First-principles data

r2SCAN run on rock-salt hafnium nitride finished: bulk modulus K = 284 GPa [expt.: bulk modulus = 260 GPa]